{"compound": "BaMg2Ge2", "space_group": "#139", "observed": "volume 24.71 Å³/atom (diffraction)", "method": "PET-OMat-S (machine-learned potential)", "volume [Å³/atom]": 25.2}
{"compound": "InGa2BAs4", "space_group": "#160", "method": "MACE-MPA-0 (machine-learned potential)", "volume [Å³/atom]": 22.8}
{"compound": "Cd2HgSe2S", "space_group": "Cm", "method": "r2SCAN", "volume [Å³/atom]": 27.9}
{"compound": "Au2CdSiSeTe3", "space_group": "#8", "method": "LDA", "volume [Å³/atom]": 27.8}
{"compound": "ordered In0.25Ga0.5Al0.25As0.5P0.5", "space_group": "#3", "method": "PBEsol", "volume [Å³/atom]": 22.7}
{"compound": "Cd5ZnSe6", "space_group": "#156", "method": "BEEF-vdW", "volume [Å³/atom]": 29.5}
{"compound": "orthorhombic SiS2", "system": "+3% [100] uniaxial strain", "observed": "unstrained SiS2 (Ibam): volume 24.65 Å³/atom (diffraction)", "method": "LDA", "remark": "doubtful: it relaxed to a cell whose proportions differ from the given one's by over 8%", "volume [Å³/atom]": 22.6}
{"compound": "ScPt5S", "space_group": "#123", "method": "vdW-DF3-opt2", "volume [Å³/atom]": 15.9}
{"compound": "TiHfTaGe6", "space_group": "#3", "method": "SevenNet-0 (machine-learned potential)", "volume [Å³/atom]": 16.7}
{"compound": "ordered AuAlS1.5Se0.5", "space_group": "#5", "method": "MACE-MPA-0+D3(BJ) (machine-learned potential)", "volume [Å³/atom]": 21.1}
{"compound": "Mg2Sc6FeCo3", "space_group": "#107", "method": "r2SCAN", "volume [Å³/atom]": 18.3}
{"compound": "Na2BiOF5", "space_group": "#107", "method": "HSE06", "volume [Å³/atom]": 18.1}